| Formula | Symmetry | System | Functional | Remark | Volume [Å³/atom] | measured |
|---|---|---|---|---|---|---|
| Ba3CaW2O6F8 | P1, #1 | - | r2SCAN | - | 15.0 | - |
| Pt2Co3 | P-3m1, #164 | - | EAM (force field) | - | 13.6 | - |
| Ni5CuP | P4/mmm | - | r2SCAN | - | 11.1 | - |
| C6N6S3 | P21/m | - | r²SCAN+D3(BJ) | - | 16.4 | C6N6S3 (Pbca): volume 18.88 Å³/atom (diffraction) |
| PbGeBr4 | C2/m, #12 | - | LDA | - | 29.7 | - |
| Cu2InAlO4 | P2/m | -1% biaxial strain in the (100) plane | SevenNet-l3i5 (machine-learned potential) | - | 12.0 | - |
| TaSiC2 | P3m1 | - | PBEsol | - | 12.2 | - |
| CoCu2Ti4 | R-3m, #166 | - | EAM (force field) | doubtful: it relaxed to a cell whose proportions differ from the given one's by over 8% | 15.2 | - |
| moganite (SiO2) | - | biaxial ε∥ = -1.6%, (010) plane | r2SCAN | - | 12.3 | unstrained SiO2 (C2/c): volume 12.67 Å³/atom (298 K, diffraction) |
| Sr3Sb2O8 | R-3m | -2% biaxial strain in the (0001) plane | PBEsol | - | 15.3 | - |
| Ni3Au4 | I4/mmm, #139 | uniaxial strain ε = -2.4% along [100] | EAM (force field) | - | 14.4 | - |
| TiMn2Fe5 | I4/mmm, #139 | biaxial ε∥ = +3%, (001) plane | r2SCAN | doubtful | 13.4 | - |
| HfWO5 | Pm, #6 | - | r2SCAN | - | 13.6 | - |
| TaRhCoPt | Pmmm, #47 | uniaxial strain ε = +1% along [001] | LDA | - | 13.5 | - |
| VRu2HfN4 | P3m1 | - | PET-OMat-S (machine-learned potential) | - | 10.5 | - |
| MgLa4Ag2Zn | R-3m | - | optB86b-vdW | - | 27.5 | - |
| CoIrAl | F-43m, #216 | parallel spins | LDA | - | 15.0 | - |
| La2Cu2PbSn | P-6m2 | - | LDA | - | 23.8 | - |
| Ba2Cu2Cd2S5 | C2/m, #12 | - | r²SCAN+D3(BJ)-ATM | - | 22.7 | - |
| hexagonal Ta2N | P-31m, #162 | uniaxial strain ε = +1.2% along [1-100] | PET-MAD-S 1.6 (machine-learned potential) | - | 13.4 | - |
| TiSn3S7Se | R3m, #160 | uniaxial strain ε = -2% along [0001] | PET-MAD-S 1.6 (machine-learned potential) | - | 23.0 | - |
| Bi2RuFeO6 | C2/m | - | MACE-MPA-0 (machine-learned potential) | - | 13.1 | - |
| W3Se2Te4 | P-6m2, #187 | - | r²SCAN+rVV10 | - | 24.8 | - |
| PtAg15 | P-6m2, #187 | - | HSE06 | - | 17.6 | - |